Ca2HgO3 (space group Immm, No. 71)
functional: r²SCAN+D3(BJ)
calculated band gap: 1.0 eV

delafossite YCuO2 (space group R-3m, No. 166), (0001) in-plane biaxial strain of +3%
functional: r2SCAN meta-GGA
strain energy: 15.85 meV atom⁻¹
⟨σ∥⟩ (tension positive): 5.516 GPa

NiCuAl2 (space group P4/mmm, No. 123), under biaxial strain of +2% in the (001) plane, other dimensions fixed
functional: WC
DOS near EF (about ±0.2 eV): 0.246 states/eV per atom
mean Fermi velocity ⟨vF⟩: 8.951 10⁵ m/s

TaTi2C2 (space group P6_3/mmc, No. 194)
functional: MACE-MPA-0 (machine-learned potential)
remark: without LO-TO splitting
highest Γ-point phonon frequency: 621 cm⁻¹

C22H8NiO6S12 (space group P2_1/c, No. 14), under 1.5 GPa
functional: r²SCAN+D3(BJ)
unit cell dimension a: 8.434 Å
lattice constant b: 21.27 Å
c-axis lattice parameter: 7.120 Å
density ρ: 2.123 g/cm^3
mean NN distance: 1.341 Å
shortest C nearest-neighbour distance: 1.079 Å
measured: C22H8NiO6S12 (P21/c): a = 8.634, b = 21.586, c = 7.596 Å (X-ray diffraction, on the paper's own axes)

NaYIn2Br6 (space group R3, No. 146)
functional: DFT (PBEsol)
Hill-averaged shear modulus GH: 4.52 GPa
Hill-averaged Young's modulus: 12.38 GPa
c11: 26.52 GPa
c12: 19.65 GPa
c13: 12.20 GPa

PbMgZnSe3 (space group P3m1, No. 156)
functional: GLLB-SC
harmonic mean of the directional hole effective masses: 0.730 m_e

Al2GaP2As (space group I4mm, No. 107)
functional: DFT-LDA
E_f: -0.2 eV/atom

γ-nitrogen (N), under 2 GPa
functional: DD-PBE0
calculated direct gap Eg,dir: 13.17 eV
measured: N2 (Pa-3): optical gap = 8.5 eV (film, 6 K, VUV absorption)

V5WRu4 (space group P4/mmm, No. 123)
functional: rev-vdW-DF2
cell volume per atom: 14 Å3/atom

Zr3CuN (space group Cmcm)
functional: HSEsol
calculated band gap: 0.0 eV

CoNiCu4Al4 (space group Cm, No. 8)
functional: r2SCAN meta-GGA
cell volume per atom: 13 Å3/atom

FeB2 (space group P6/mmm, No. 191)
functional: MACE-MPA-0 (machine-learned potential)
c11: 488.5 GPa
c12: 248.9 GPa
c13: 183.8 GPa
c33: 226.2 GPa
c44: -24.68 GPa

TiRuCoAl (space group Pmmm, No. 47)
functional: r2SCAN meta-GGA
incompressibility: 214 GPa

AuIn2 (space group Pnma, No. 62), (001) in-plane biaxial strain of -1%
functional: OFR2
DOS near EF (about ±0.4 eV): 0.395 states/eV per atom

UNiSn2 (space group P4/nmm, No. 129)
functional: DFT (PBEsol)
remark: not the ground state
c13: 55.32 GPa
c33: 132.0 GPa
c44: 36.49 GPa
largest on-site spin moment: 1.456 μ_B
polycrystalline Poisson's ratio ν (Hill average): 0.298
polycrystalline longitudinal sound velocity: 3.741 km/s